We ran r2SCAN meta-GGA on TiZrC [R-3m, #166] and found that its average volume per atom is 15.2 Å³ per atom.

When GaAl2Sb3 [Imm2] is calculated with r2SCAN meta-GGA, the average volume per atom is 29.3 Å³ per atom.

We ran r2SCAN meta-GGA on RbAgTe [P63/mmc, #194] and found that its average volume per atom is 34.5 Å³ per atom.

We ran PET-OMAD-S (machine-learned potential) on Cs2LiAlCl6 [Fm-3m, #225] and found that its average volume per atom is 24.8 Å³ per atom.

When Nb5Ti [C2/m, #12] is calculated with PET-OMAD-S (machine-learned potential), the average volume per atom is 17.3 Å³ per atom.

When δ′-NbN [P63/mmc] (at 5 GPa) is calculated with DFT (PBEsol), the average volume per atom is 10.3 Å³ per atom. Measurements on NbN (P63/mmc) at ambient pressure find a volume of 10.55 Å³/atom (diffraction).

We ran DFT (PBEsol) on ZnSnPAs [R3m, #160] and found that its average volume per atom is 23.6 Å³ per atom.

When Pb6S2TeSe3 [Cm, #8] is calculated with HSE06 hybrid DFT, the average volume per atom is 29.2 Å³ per atom.

We ran rev-vdW-DF2 on r-boron nitride ([11-20] axis strained uniaxially by -1.5%) and found that its average volume per atom is 8.7 Å³ per atom. In the lab, unstrained BN (F-43m) shows a volume of 5.91 Å³/atom (diffraction).

When Ti2ZnAl3 [R-3m, #166] is calculated with DFT (PBEsol), the average volume per atom is 15.3 Å³ per atom.

When Mg4SnSiO8 [I-4, #82] is calculated with rigid-ion Morse (force field), the average volume per atom is 12.7 Å³ per atom.

When Hf6N2O [P-31m, #162] (2.5 GPa) is calculated with MACE-MPA-0 (machine-learned potential), the average volume per atom is 15.2 Å³ per atom.

When Pt2Mo-type VNi2 (-1.6% isotropic strain within the (001) plane) is calculated with MEAM (force field) (remark: doubtful: it relaxed to a cell whose proportions differ from the given one's by over 8%), the average volume per atom is 11.9 Å³ per atom. When unstrained VNi2 (Immm) is measured, the volume is 11.57 Å³/atom (diffraction).

We ran DFT (PBEsol) on strontium carbonate [Ama2, #40] and found that its average volume per atom is 14.0 Å³ per atom. In experiments on SrCO3 (Pnma), the volume is 12.84 Å³/atom (diffraction).

We ran DFT (PBEsol) on BeCd4SSe4 [R3m, #160] and found that its average volume per atom is 25.1 Å³ per atom.

We ran optPBE-vdW on HfZrSi2O8 [I-4, #82] and found that its average volume per atom is 10.0 Å³ per atom.

We ran HSE06 hybrid DFT on Heusler Co2MnSb [Fm-3m, #225] (1.5 GPa) and found that its average volume per atom is 13.3 Å³ per atom.

When Ga4NP2As [Cm, #8] (+2.4% isotropic strain within the (001) plane) is calculated with BEEF-vdW, the average volume per atom is 19.7 Å³ per atom.

When Al5P3As2 [Imm2, #44] is calculated with GFN1-xTB (tight binding), the average volume per atom is 21.4 Å³ per atom.

We ran DFT-LDA on CsRb3Sb2F10 [Amm2, #38] and found that its average volume per atom is 18.1 Å³ per atom.

We ran HSE06+D3(BJ) on Sb4Se4TeS [P2/m] (-0.5% biaxial strain in the (001) plane) and found that its average volume per atom is 25.6 Å³ per atom.

We ran r2SCAN meta-GGA on Ti3RePd2 [P4/mmm, #123] and found that its average volume per atom is 15.5 Å³ per atom.

When LuAP [R3c, #161] is calculated with PET-OMat-S (machine-learned potential), the average volume per atom is 10.3 Å³ per atom.

We ran DFT (PBEsol) on LiAgGa2Se4 [I-4, #82] and found that its average volume per atom is 23.6 Å³ per atom.

When HfTeSe2S2 [P-1, #2] is calculated with HSE06+D3(BJ), the average volume per atom is 23.6 Å³ per atom.

When CdHg3Zn2Se6 [P1, #1] is calculated with Stillinger-Weber (force field), the average volume per atom is 26.2 Å³ per atom.

When rhombohedral lanthanum aluminate ([1-100] axis strained uniaxially by +1.2%) is calculated with DFT (PBEsol), the average volume per atom is 10.9 Å³ per atom. As measured, unstrained LaAlO3 (R-3c) has a volume of 11.05 Å³/atom (diffraction).

We ran SCAN+rVV10 on MnHfN2 [P3m1] (remark: doubtful: a missing or small moment may come from starting with too little spin, or none) and found that its average volume per atom is 10.8 Å³ per atom.

When LaZn2Al2 [I4/mmm, #139] is calculated with HSE06 hybrid DFT, the average volume per atom is 20.0 Å³ per atom. Experiment gives it a volume of 20.29 Å³/atom (diffraction).

We ran vdW-DF3-opt1 on La5YSnSiC2 [Immm, #71] and found that its average volume per atom is 26.2 Å³ per atom.

We ran DFT (PBEsol) on CaZrGeO5 [C2/c, #15] (-0.8% isotropic strain within the (001) plane) and found that its average volume per atom is 13.2 Å³ per atom.

We ran rVV10 on Hf3Pt2SSe9 [P3m1, #156] ([1-100] axis strained uniaxially by -1%) and found that its average volume per atom is 24.1 Å³ per atom.